As measured, Al2HgS4 (I-4) has a volume of 22.07 Å³/atom (diffraction). Calculations on Al<sub>2</sub>HgS<sub>4</sub> (space group P-42c) with r2SCAN+rVV10 yield a volume of 22 Å³/atom.

Calculations on Al<sub>2</sub>BiC<sub>3</sub>Hf<sub>2</sub> (space group R-3m) with r2SCAN yield a volume of 15 Å³/atom.

Calculations on Cs2GaTaSe3S2 (space group C2) with r2SCAN+rVV10 yield a volume of 31 Å³/atom.

With r2SCAN, we obtain for SrGa2SeS3 (space group Fddd) a volume of 24 Å³/atom.

With r2SCAN, we obtain for ScHf2In2N2 (space group P-3m1) (no spin) a volume of 17 Å³/atom.

Calculations on aluminum monoxycarbide (space group Pna2<sub>1</sub>) with r2SCAN yield a volume of 11 Å³/atom.

Measurements on Zn2SiO4 (R-3) find a volume of 12.46 Å³/atom (diffraction). Calculations on Zn2SiO4 (space group R-3) with r2SCAN+rVV10 yield a volume of 12 Å³/atom.

Calculations on La<sub>3</sub>O<sub>7</sub> (space group C2/m) with r2SCAN yield a volume of 15 Å³/atom.